Simulation summary

According to PBE+D3(BJ), GeSe2 (germanium diselenide) (P-3m1) has a C13 of 24.59 GPa, a C33 of 26.95 GPa, a C44 of 10.38 GPa and a VRH Poisson's ratio of 0.294. According to DFT-PBEsol, ScI3O9 (P6_3) has a C13 of 22.87 GPa, a C33 of 29.45 GPa, a C44 of 20.73 GPa, a VRH Poisson's ratio of 0.261, an aggregate compressional wave velocity V_P of 3.398 km s⁻¹ and a S-wave velocity of the polycrystalline material of 1.932 km s⁻¹. According to r2SCAN+rVV10, portlandite CaH2O2 has a C13 of 17.83 GPa, a C33 of 60.07 GPa, a C44 of 15.39 GPa and a VRH Poisson's ratio of 0.262. As measured, CaH2O2 (P-3m1) has a C13 of 8.9 GPa (single crystal, Brillouin scattering), a C33 of 33.6 GPa (portlandite, single crystal, Brillouin spectroscopy), a C44 of 12 GPa (single crystal, Brillouin scattering) and a Poisson's ratio of 0.23 (single crystal, Brillouin scattering). According to DFT (LDA), Ga2PAs (R3m) has a C13 of 38.75 GPa, a C33 of 168.5 GPa, a C44 of 44.81 GPa, a VRH Poisson's ratio of 0.243, an empirical-model Hv of 7.646 GPa and an aggregate compressional wave velocity V_P of 5.518 km s⁻¹. At the DFT-r2SCAN level, hexagonal magnesium diboride shows a C13 of 28.89 GPa, a C33 of 289.7 GPa, a C44 of 81.84 GPa, a VRH Poisson's ratio of 0.159, an aggregate compressional wave velocity V_P of 11.23 km s⁻¹ and a S-wave velocity of the polycrystalline material of 7.149 km s⁻¹. In the lab, it shows a Poisson's ratio of 0.181 (ceramic, resonant ultrasound spectroscopy). At the r2SCAN+D4 level, CsS2O6 (R-3m) shows a C13 of 92.00 GPa, a C33 of 279.5 GPa, a C44 of 82.52 GPa, a VRH Poisson's ratio of 0.241, an aggregate compressional wave velocity V_P of 7.494 km s⁻¹ and a S-wave velocity of the polycrystalline material of 4.375 km s⁻¹. According to DFT (LDA), Al6SbAs5 (P3m1) has a C13 of 37.64 GPa, a C33 of 139.5 GPa and a C44 of 33.49 GPa. According to DFT-PBEsol, CuO (P63mc) has a C13 of 143.8 GPa, a C33 of 278.8 GPa, a C44 of 18.23 GPa, a VRH Poisson's ratio of 0.437, an aggregate compressional wave velocity V_P of 5.431 km s⁻¹ and a S-wave velocity of the polycrystalline material of 1.814 km s⁻¹. Experimentally, CuO (C2/c) has a Poisson's ratio of 0.31 (polycrystal, measured elastic data extrapolated to full density). At the DFT-PBE level, Li2NbTaO6 (R-3) shows a C13 of 97.91 GPa, a C33 of 275.7 GPa, a C44 of 111.0 GPa, a VRH Poisson's ratio of 0.220, an aggregate compressional wave velocity V_P of 6.842 km s⁻¹ and a S-wave velocity of the polycrystalline material of 4.098 km s⁻¹. At the AM05 level, Mg2Zn3Se5 (R3m) shows a C13 of 34.10 GPa, a C33 of 95.63 GPa, a C44 of 16.95 GPa, a VRH Poisson's ratio of 0.331, an aggregate compressional wave velocity V_P of 4.321 km s⁻¹ and a S-wave velocity of the polycrystalline material of 2.171 km s⁻¹. According to DFT-PBE, Li2TaPO6 (R3) has a C13 of 116.7 GPa, a C33 of 335.5 GPa, a C44 of 145.3 GPa, a VRH Poisson's ratio of 0.204, an aggregate compressional wave velocity V_P of 7.663 km s⁻¹ and a S-wave velocity of the polycrystalline material of 4.675 km s⁻¹. According to SCAN, CaAl2ZrO6 (P4/mmm) has a C13 of 118.8 GPa, a C33 of 427.6 GPa, a C44 of 155.3 GPa, a VRH Poisson's ratio of 0.218, an aggregate compressional wave velocity V_P of 9.415 km s⁻¹ and a S-wave velocity of the polycrystalline material of 5.651 km s⁻¹.